Calculated properties

| Compound | Symmetry | Case | Functional | Result | measured |
|---|---|---|---|---|---|
| YZr3 | P-6m2 | - | DFT-HSE06 | volume 25 Å³/atom | - |
| Y3RhAl3Sn2 | P-62m | - | optB88-vdW | density of states within about 0.2 eV of the Fermi level 0.283 states/eV per atom | - |
| scheelite-type CaMoO4 | I41/a | -2% biaxial strain in the (001) plane | MACE-MPA-0 (machine-learned potential) | energy relative to the unstrained cell 5.301 meV/atom; mean in-plane stress, positive in tension -3.211 GPa | - |
| rhombohedral Rb5CuSbAs | R3m | - | DFT-r2SCAN | electron effective mass 0.22 m_e | - |
| rhombohedral Rb3NbSeTe3 | R3m | (0001)-plane biaxial strain: +2.4%, cell clamped out of plane | DFT-HSE06 | calculated band gap 2.0 eV | - |
| CaPt3P | I4mm | - | DFT-HSE06 | volume 17 Å³/atom | - |
| triclinic Zn3V2O8 | P-1 | - | DFT-HSE06 | calculated band gap 4.3 eV | Zn3V2O8 (Cmce): band gap 2.96 eV (powder, UV-vis absorption edge with integrating sphere) |
| tetragonal MgNi2AuN | P4/mmm | - | PET-OMat-S (machine-learned potential) | shear modulus (Hill average) 52.32 GPa; Young's modulus (Hill average) 140.3 GPa; elastic constant C11 240.2 GPa; elastic constant C12 147.7 GPa; elastic constant C13 83.16 GPa; elastic constant C33 226.3 GPa | - |
| monoclinic V2MoRuN2 | C2 | - | vdW-DF-C09 | calculated band gap 0.0 eV | - |
| rhombohedral RbGeH3 | R3m | fixed CsGeH3 cell | GW (G0W0@r²SCAN) | calculated band gap 3.5 eV | - |
| CaCuO2 | P4/mmm | -1% uniaxial strain along [100] | DFT-HSE06 | volume 12 Å³/atom | - |
| tetragonal CrRh4 | I4/m | - | WC | magnetic moment 0.3 μB/atom | - |